Calculated properties

La2Ni4AgP3 (P-4m2), neutral La vacancy, 30-atom cell, from the pure elements by hybrid DFT (HSE06) (remark: doubtful: it includes the strain energy of another functional's geometry) => formation energy E_f 4.63 eV
half-Heusler HfRhAs (F-43m) by r2SCAN+SOC => enthalpy of formation -1.07 eV atom⁻¹
Sr2Cu3Al6 (P-62m), (10-10) surface, 13.4 Å film by HSEsol+SOC => workfunction 2.95 eV
La3ScO6 (010) (Amm2), 14.0 Å thick film by DFT (r2SCAN) (remark: doubtful: the cell's symmetry or starting geometry may have kept it from a lower structure) => theoretical VBM–CBM gap 3.26 eV
MgHgZnTe3 (Cm), cadmium incorporated on the mercury sublattice, 1 out of 6 by DFT (PBEsol) => theoretical widest gap in the density of states around EF 0.854 eV, theoretical highest occupied to lowest unoccupied eigenvalue gap 0.854 eV
MgSc2Hf (P4/mmm) by r2SCAN+SOC (remark: doubtful: it includes the strain energy of another functional's geometry) => enthalpy of formation -0.04 eV atom⁻¹
KPbBi (P6_3mc) by r2SCAN+rVV10 => theoretical lowest direct band-gap energy E_dir 0.505 eV
BaSiTe3 (010) (P-1), 7.7 Å thick film by SCAN => VBM depth below vacuum 5.28 eV
PdAuAg (C2) by PET-MAD-S 1.6 (machine-learned potential) => wavenumber of the lowest-lying optical phonon at the Brillouin zone centre (negative if imaginary) 69.22 cm-1
NaGeBiTe3 (11-20) (P3m1), 4.3 Å thick film by hybrid DFT (HSE06) => electron affinity 3.10 eV
Ta3Mn (P4/mmm) by r2SCAN+SOC => density of states within about 0.4 eV of the Fermi energy 0.674 states/eV per atom
LaNbO4 (I4_1/a) by DD-r2SCANH => theoretical widest gap in the density of states around EF 6.846 eV, theoretical highest occupied to lowest unoccupied eigenvalue gap 6.846 eV [observed: LaNbO4 (monoclinic fergusonite, C2/c): band gap = 4.35 eV (powder, UV-vis diffuse reflectance)]
InGa5Al2As8 (R3m), neutral indium antisite on the gallium site (site 3 of 5), 48-site supercell by HSEsol => theoretical widest gap in the density of states around EF 0.957 eV, theoretical highest occupied to lowest unoccupied eigenvalue gap 0.957 eV
TiCr2 (Fd-3m), W substituting for Ti, 1 in 8 by DFT (r2SCAN) => lattice parameter a 6.813 Å, average bond length at the dopant site (16 nearest neighbors) 2.853 Å, change in cell volume per atom -0.451 %
ZrAuGa (11-20) (P-6m2), 6.5 Å thick film by r2SCAN+SOC => theoretical VBM–CBM gap 0.00 eV
CsGdZnTe3 (Cmcm), I substituting for Te (4-fold site), 1 in 18 by DFT (r2SCAN) (remark: doubtful) => total magnetization of the cell 42.53 μ_B, maximum local spin moment 7.086 μ_B
Sn2PtS2Se4 (P3m1) by r2SCAN+rVV10 => lattice parameter a 3.730 Å, lattice constant c 17.58 Å
VPd9Sn2 (P4/mmm), indium incorporated on the tin sublattice, 1 out of 4 by DFT (PBEsol) => energy of substitution 0.07 eV
CoTeBr (C2/m), 2D form, 1L by DFT (LDA) => electron affinity 4.62 eV
Na2PtSe2 (Cmc21) by MACE-MPA-0 (machine-learned potential) => bulk modulus B0 32 GPa
ScWCr4 (F-43m), neutral scandium antisite on the chromium site, 24 atoms per supercell, pure elements as reference by DFT (LDA) (remark: doubtful: it includes the strain energy of another functional's geometry) => formation energy E_f 1.11 eV
Fe2TiO5 (C2/c), V substituting for Ti, 1 in 4 by DFT (r2SCAN) => energy of substitution 2.12 eV
HfZrSe6 (P-1) by MS1 (remark: doubtful: it includes the strain energy of another functional's geometry) => alloy formation enthalpy from the P21/m parent compounds HfSe3 and ZrSe3 -0.064 meV/atom
ScZr6N8 (Fm-3m) by MS-PBEl (remark: doubtful) => density of states within about 0.4 eV of the Fermi energy 0.167 states/eV per atom